Q: What does HISS give for the (001) surface of Mg5ZnGa6 [Immm] (6.3 Å film)?
A: The calculated energy gap is 0.00 eV.

Task: estimate the rMS-RPBEl result for HfSn2SiO8(010) surface [Immm, no. 71] (9.8-Å-thick slab).
Answer: calculated energy gap 1.40 eV

Task: estimate the r²SCAN result for a (100) film of BaAg2Ge2 (approximately 9 Å thick, with Cd on the outermost Ag sites).
Answer: calculated energy gap 0.00 eV

Task: estimate the LDA result for TiBr2Cl [Ama2, no. 40].
Answer: calculated energy gap 0.00 eV

Task: estimate the r²SCANh result for LiAgAl2Se4 [I-4, no. 82].
Answer: calculated energy gap 3.23 eV

Task: estimate the rev-vdW-DF2 result for Pb4SnSSe4 [C2/m] (remark: doubtful: the gap is so narrow that the bands may be crossed or inverted).
Answer: calculated energy gap 0.13 eV

Q: What does HSE06 give for NaRhF6 [Fm-3m, no. 225]?
A: The calculated energy gap is 0.00 eV.

Task: estimate the HSE06 result for Y3As2PO12 [C222, no. 21].
Answer: calculated energy gap 5.93 eV

Q: What does PBEsol+SOC give for HoSF [P4/nmm]?
A: The calculated energy gap is 0.00 eV.

Task: estimate the HSE06 result for HfVO4(100) surface [Pmmm, no. 47] (7.7-Å-thick slab) (remark: doubtful).
Answer: calculated energy gap 1.63 eV

Task: estimate the HSE06 result for the (010) surface of Ag2HgGeSSe3 [Cm] (16.6 Å film).
Answer: calculated energy gap 1.39 eV

Q: What does HSE06 give for SrAuP(11-20) surface [P63/mmc, no. 194] (8.6-Å-thick slab)?
A: The calculated energy gap is 1.00 eV.

Task: estimate the LDA result for TaOsSb [F-43m, no. 216].
Answer: calculated energy gap 0.47 eV

Q: What does HSE06 give for Ti2PdN(11-20) surface [P63/mmc, no. 194] (7.4-Å-thick slab)?
A: The calculated energy gap is 0.00 eV.

Task: estimate the HSE06 result for Ba6Os2N6O [R-3, no. 148].
Answer: calculated energy gap 0.00 eV

Q: What does HSE06 give for La4Fe4Si3Ge5 [Cm, no. 8]?
A: The calculated energy gap is 0.00 eV.

Q: What does HISS give for Au2CuSn3(11-20) surface [P6322, no. 182] (11.1-Å-thick slab)?
A: The calculated energy gap is 0.00 eV.

Task: estimate the LAK result for Hg3SSe2 [Cmc21, no. 36].
Answer: calculated energy gap 0.00 eV

Q: What does HSEsol give for SrYAgSe3(100) surface [P21/m, no. 11] (8.0-Å-thick slab)?
A: The calculated energy gap is 2.12 eV.

Q: What does HSE06+D3 give for InSbSe3 [Cmc21]?
A: The calculated energy gap is 0.79 eV.
Measurements on InSbSe3 (Pnma) find a band gap of 0.92 eV (optical measurement).

Q: What does HISS give for La2Pd3Zn6 [P-62m, no. 189]?
A: The calculated energy gap is 0.00 eV.

Q: What does PBEsol give for Ca3NiMnO6 [R-3c, no. 167] (remark: not the ground state)?
A: The calculated energy gap is 0.85 eV.

Task: estimate the HSE06 result for CuAgCd4Ga2Se8 [Pm, no. 6].
Answer: calculated energy gap 1.42 eV

Task: estimate the HSE06 result for the (010) surface of PdCu4 [C2/m] (3.7 Å film).
Answer: calculated energy gap 0.00 eV

Task: estimate the HSE06 result for ordered Mg0.5Zn0.5Te(100) surface [Pna21, no. 33] (11.4-Å-thick slab).
Answer: calculated energy gap 2.95 eV

Q: What does HSE06 give for the (10-10) surface of Y2IrGa3 [P63/mmc] (4.7 Å film)?
A: The calculated energy gap is 0.00 eV.

Q: What does HSE06 give for Ti2Ni3Cu(11-20) surface [P-3m1, no. 164] (4.1-Å-thick slab)?
A: The calculated energy gap is 0.00 eV.

Q: What does HSEsol give for the (010) surface of TiCu2 [Cmcm] (11.3 Å film)?
A: The calculated energy gap is 0.00 eV.

Q: What does HISS give for a (100) film of In8Se (about 11 Å thick)?
A: The calculated energy gap is 0.00 eV.

Task: estimate the HSE06 result for a (010) film of Pt5In (film thickness ~8 Å, {110}-oriented with respect to the parent cubic axes, Pd in place of the outermost Pt).
Answer: calculated energy gap 0.00 eV

Task: estimate the HSE06 result for RuSn2(100) surface [I4/mcm, no. 140] (12.7-Å-thick slab).
Answer: calculated energy gap 0.00 eV

Q: What does HSE06 give for a sheet of InTaOBr4 [C2] (1 layer)?
A: The calculated energy gap is 1.68 eV.